Computed values

crystal	symmetry	system	theory	remark	result	measured
α-WSnO4	-	-2.4% biaxial strain in the (010) plane	CHGNet 0.3.0 (machine-learned potential)	-	volume 14 Å³/atom	unstrained WSnO4 (Pnna): volume = 13.65 Å³/atom (diffraction)
AgGa2	R-3m, rhombohedral	-	DFT-PBE	-	volume 18 Å³/atom	-
Ta2O5 (tantalum(V) oxide)	Pmmn, orthorhombic	+2.25% biaxial strain in the (001) plane	PET-OMat-S (machine-learned potential)	-	volume 15 Å³/atom	unstrained Ta2O5 (Pmmm): volume = 12.73 Å³/atom (diffraction)
WN (tungsten mononitride)	C2/m, monoclinic	-	vdW-DF-cx	-	density of states within about 0.2 eV of the Fermi level 0.202 states/eV per atom; mean Fermi velocity 6.106 10⁵ m/s; energy relative to the NiAs type structure 120.2 meV/atom	-
NaLi3H4	Pmmm	+1.5% biaxial strain in the (100) plane	DFT-PBE	-	static dielectric constant 44	-
ZrTiTa2Si2	Amm2	at 12 GPa	DFT-PBEsol	-	density of states within about 0.2 eV of the Fermi level 0.798 states/eV per atom	-
Sn2Si5Ge7	Imm2, orthorhombic	Imm2 order with 43% unlike pairs	DFT (r2SCAN)	-	volume 23 Å³/atom	-
Ni4CuIn5	P4/m, tetragonal	-	DFT (LDA)	-	volume 15 Å³/atom	-
ZnAl2	P-3m1, trigonal	-1% biaxial strain in the (0001) plane	DFT-PBE	doubtful: the k-mesh, or the interpolation on it, may be too coarse	lattice constant c 7.013 Å; density 4.170 g/cm³; longest distance from Zn to its first shell of neighbours 2.829 Å; strain normal to the (0001) plane 0.314 %	-
ScTaC2	R-3m	+1.6% biaxial strain in the (0001) plane	DFT-PBE	-	density of states within about 0.2 eV of the Fermi level 0.151 states/eV per atom; mean Fermi velocity 5.894 10⁵ m/s; energy relative to the unstrained cell 8.966 meV/atom; mean in-plane stress, positive in tension 7.918 GPa	-
AsGa2AlN4	Pm, monoclinic	-	DFT (LDA)	doubtful	hole mass (harmonic mean over directions) 0.884 m_e	-
zinc-blende ZnTe	-	+0.75% biaxial strain in the (001) plane	SCAN	-	energy relative to the unstrained cell 0.584 meV/atom; mean in-plane stress, positive in tension 0.520 GPa	-
ordered W0.875Mo0.125	P-4m2, tetragonal	+2% uniaxial strain along [110], other dimensions held	DFT (r2SCAN)	-	mean distance to the nearest neighbour 2.615 Å; shortest distance from Mo to its first shell of neighbours 2.521 Å; longest distance from Mo to its first shell of neighbours 3.145 Å	-
AlB5N6	R32, rhombohedral	+1.6% uniaxial strain along [11-20]	PBE+D4	-	mean electron effective mass 0.98 m_e	-
HfSSe	P2/m, monoclinic	+2.25% biaxial strain in the (100) plane	PBE+D3(BJ)	-	lowest optical phonon at the zone centre (negative if imaginary) 55.35 cm⁻¹	-
Al2NP	R-3m, rhombohedral	+1.5% uniaxial strain along [1-100], other dimensions held	PET-OMat-S (machine-learned potential)	-	energy relative to the unstrained cell 1.741 meV/atom; uniaxial stress, positive in tension 2.828 GPa	-